{"compound": "LaPdSn", "space_group": "P-62m", "method": "vdW-DF-cx", "volume [Å³/atom]": 23.6}
{"compound": "WNb2C2Si", "space_group": "P63/mmc", "method": "HSE06 hybrid DFT", "volume [Å³/atom]": 12.5}
{"compound": "ordered In0.8Al0.2P0.2As0.8", "space_group": "Imm2", "method": "SOGGA11", "volume [Å³/atom]": 27.0}
{"compound": "LiAlTe2", "space_group": "P3m1", "method": "DFT (PBEsol)", "volume [Å³/atom]": 26.0}
{"compound": "HfZrZnIn", "space_group": "I4/mmm", "system": "pressurized to 10 GPa", "method": "DFT (PBEsol)", "volume [Å³/atom]": 17.8}
{"compound": "YSbO2S", "space_group": "P3m1", "method": "HSE06 hybrid DFT", "volume [Å³/atom]": 16.7}
{"compound": "ordered Mg0.75Hg0.25O", "space_group": "Pmm2", "method": "MACE-MPA-0 (machine-learned potential)", "volume [Å³/atom]": 12.9}
{"compound": "Cu2ZnSnSe4", "space_group": "I-42m", "system": "-2% equibiaxial strain in (110)", "measured": "unstrained Cu2ZnSnSe4 (I-42m): volume = 22.93 Å³/atom (diffraction)", "method": "HISS", "volume [Å³/atom]": 22.5}
{"compound": "BaMgO2", "space_group": "P4/nmm", "system": "pressurized to 16 GPa", "method": "HSE06 hybrid DFT", "volume [Å³/atom]": 13.3}
{"compound": "BaCdBiBr", "space_group": "R-3m", "method": "PET-OMAD-S (machine-learned potential)", "volume [Å³/atom]": 34.8}
{"compound": "SnSi2Ge3", "space_group": "P3m1", "method": "AM05", "volume [Å³/atom]": 23.9}
{"compound": "ordered Cd0.2Hg0.4Zn0.4S", "space_group": "R3m", "method": "Stillinger-Weber (force field)", "volume [Å³/atom]": 22.8}
{"compound": "LaInSi2", "space_group": "P-3m1", "system": "-1.5% equibiaxial strain in (11-20)", "method": "r2SCAN meta-GGA", "volume [Å³/atom]": 23.4}
{"compound": "L12 VIr3", "measured": "volume = 13.85 Å³/atom (diffraction)", "method": "HSE12+SOC", "volume [Å³/atom]": 13.6}
{"compound": "Ba3Au2Zn2As4", "space_group": "P-3m1", "system": "ε_[1-100] = +1.5%, uniaxial", "method": "BEEF-vdW", "volume [Å³/atom]": 27.6}
{"compound": "Cd2HfSnO6", "space_group": "R3", "method": "DFT-LDA", "volume [Å³/atom]": 12.2}
{"compound": "Ag2CdGeS4", "space_group": "I-42m", "method": "HSE06 hybrid DFT", "volume [Å³/atom]": 23.3}
{"compound": "TiIrCuAl", "space_group": "F-43m", "method": "MACE-MPA-0 (machine-learned potential)", "volume [Å³/atom]": 14.2}
{"compound": "ZnSiAsP", "space_group": "I212121", "method": "r²SCAN+SOC", "volume [Å³/atom]": 20.1}
{"compound": "CsKNa2Te2", "space_group": "P4mm", "method": "r²SCAN+D3(BJ)", "volume [Å³/atom]": 37.1}
{"compound": "PbGe", "space_group": "Cm", "method": "DFT (PBEsol)", "volume [Å³/atom]": 27.8}
{"compound": "KAg2SbSe4", "space_group": "I-42m", "method": "HISS", "volume [Å³/atom]": 29.4}
{"compound": "CaVO3", "space_group": "R-3c", "method": "r2SCAN meta-GGA", "volume [Å³/atom]": 10.6}
{"compound": "Cs2TiF4Cl2", "space_group": "C2/m", "method": "HSE06 hybrid DFT", "volume [Å³/atom]": 27.8}